MgAl2H8 (P-3m1): calculated and measured properties

Lattice constant c
- calculated, rev-vdW-DF2: 5.793 Å
- measured: 5.854 Å (trigonal)
- measured: 5.84 Å (8 K, X-ray and neutron powder diffraction)
- measured: 5.858 Å (powder X-ray diffraction)